According to PBE, Al$_2$NiCo [P4/mmm] has a magnetic moment per atom of 0.1 Bohr magnetons per atom. At the PBE level, cubic TaKO$_3$ (under biaxial strain of +2.4% in the (111) plane) shows a calculated direct band gap of 2.534 eV. In the lab, unstrained TaKO3 (Pm-3m) shows a smallest direct gap of 4.15 eV (295 K, spectroscopic ellipsometry). At the PBEsol level, Na5LiS6 [Amm2] shows an atomic volume of 21 Å³ per atom. According to PBEsol, NiCoB [Ima2] (under biaxial strain of -1.5% in the (001) plane) has a magnetic moment per atom of 0.3 Bohr magnetons per atom.